Calculated properties

Task: estimate the DFT (PBEsol) result for CsRbTlInO4 (P2/m, No. 10).
Answer: volume 17 Å³ per atom

Task: estimate the r²SCAN+rVV10 result for Hf5S2Se6Te2 (P3m1, No. 156).
Answer: formation energy -1.5 eV per atom

Task: estimate the PET-OMAD-S (machine-learned potential) result for Sc2ZrIn intermetallic (P4/mmm, No. 123) (remark: doubtful: it relaxed to a cell whose proportions differ from the given one's by over 8%).
Answer: bulk modulus 66 GPa

Q: What does PET-OMAD-S (machine-learned potential) give for Y2PdRh intermetallic (P4/mmm, No. 123)?
A: The elastic constant C44 is 34.35 GPa, the Poisson's ratio (Hill average) is 0.358, the longitudinal speed of sound in a polycrystal is 4.207 km/s, the transverse speed of sound in a polycrystal is 1.980 km/s and the elastic Debye temperature is 244.2 K.

Q: What does DFT (r2SCAN) give for NaAg2BiBr6 (sodium silver bismuth bromide) (R3, No. 146)?
A: The lattice constant a is 7.269 Å, the lattice constant c is 19.78 Å, the density is 5.101 g/cm³, the mean distance to the nearest neighbour is 2.835 Å and the mean distance from Br to its 4 nearest neighbours is 2.916 Å.

Q: What does DFT (r2SCAN) give for CoNiGeSi3 (R3m) (-0.8% uniaxial strain along [0001])?
A: The mean transverse strain is 0.199 %.

Q: What does TPSSh give for In2TiF6 (indium titanium fluoride) (C2/m, No. 12)?
A: The calculated band gap is 2.0 eV.

Q: What does HSE06+BSE give for CdSc2O4 (P-42m)?
A: The refractive index at 589 nm with excitons is 1.993.

Q: What does r²SCAN+D3(BJ) give for Se2PtS6 (C2/m, No. 12)?
A: The mean distance from Se to its 6 nearest neighbours is 2.517 Å.

Task: estimate the DFT (r2SCAN) result for AlB7N8 (P3m1, No. 156) (biaxial ε∥ = -1%, (0001) plane).
Answer: energy relative to the unstrained cell 3.926 meV/atom and mean in-plane stress, positive in tension -9.788 GPa

Task: estimate the PET-OMAD-S (machine-learned potential) result for rhombohedral BiAlO3 (R3c).
Answer: elastic constant C44 64.32 GPa, Poisson's ratio (Hill average) 0.269, longitudinal speed of sound in a polycrystal 5.259 km/s, transverse speed of sound in a polycrystal 2.958 km/s and elastic Debye temperature 440.3 K

Task: estimate the DFT (PBEsol) result for hexagonal La2O3 (+3% [11-20] uniaxial strain, lateral dimensions fixed) (remark: without LO-TO splitting).
Answer: highest zone-center phonon frequency 429 cm⁻¹
Experimentally, unstrained La2O3 (P-3m1) has a highest zone-centre phonon of 408 cm⁻¹ (single crystal, Raman spectroscopy).

Q: What does DFT (PBEsol) give for La2Zn3InAl4 intermetallic (Amm2, No. 38)?
A: The elastic Debye temperature is 328.4 K.

Q: What does TM give for Sn3O4 (tin oxide) (P21/c, No. 14) (+2% [001] uniaxial strain)?
A: The calculated smallest direct gap is 2.108 eV.

Task: estimate the DFT (PBEsol) result for InGaNAs (R3m, No. 160) (biaxial ε∥ = -1%, (0001) plane) (remark: without LO-TO splitting).
Answer: highest zone-center phonon frequency 555 cm⁻¹

Task: estimate the MS-PBEl result for B4NP2Sb (P3m1, No. 156).
Answer: formation energy 0.2 eV per atom

Q: What does DFT (r2SCAN) give for Sr3AlO4F (I4/mcm) (remark: without LO-TO splitting)?
A: The highest zone-center phonon frequency is 747 cm⁻¹.

Q: What does WC give for VAg intermetallic (Pmma, No. 51)?
A: The density of states within about 0.2 eV of the Fermi level is 0.963 states/eV per atom and the mean Fermi velocity is 2.966 10⁵ m/s.

Task: estimate the hybrid DFT (HSE06) result for Nb4CN3 (Cmm2, No. 35) (remark: doubtful: it includes the strain energy of another functional's geometry).
Answer: formation energy -1.0 eV per atom

Task: estimate the SOGGA result for TiZrSeTe3 (P3m1, No. 156) (remark: doubtful: it includes the strain energy of another functional's geometry).
Answer: formation energy -0.8 eV per atom

Q: What does PET-OMAD-S (machine-learned potential) give for rutile GeO2 (P42/mnm) (+2% biaxial strain in the (110) plane, other dimensions held)?
A: The energy relative to the unstrained cell is 14.60 meV/atom and the mean in-plane stress, positive in tension is 11.76 GPa.

Q: What does hybrid DFT (HSE06) give for TaVSn (Imma) (remark: doubtful: it includes the strain energy of another functional's geometry)?
A: The formation energy is 0.0 eV per atom.

Task: estimate the DFT-LDA result for yavapaiite-type BaHfP2O8 (-1.5% [001] uniaxial strain).
Answer: calculated band gap 4.8 eV

Task: estimate the rev-vdW-DF2 result for TiNbMoGe (P4mm).
Answer: density of states within about 0.2 eV of the Fermi level 0.743 states/eV per atom and mean Fermi velocity 3.453 10⁵ m/s